DFT results

Crystal  Symmetry  lab value  Method  Volume [A^3/atom]
AuKBaF$_{6}$  C2, monoclinic  -  HSE03  19.8
barium bismuth oxide (BaBiO$_{3}$)  P$\bar{1}$, triclinic  BaBiO3 (C2/m): volume = 16.42 Å³/atom (diffraction)  HSE06 hybrid DFT  16.4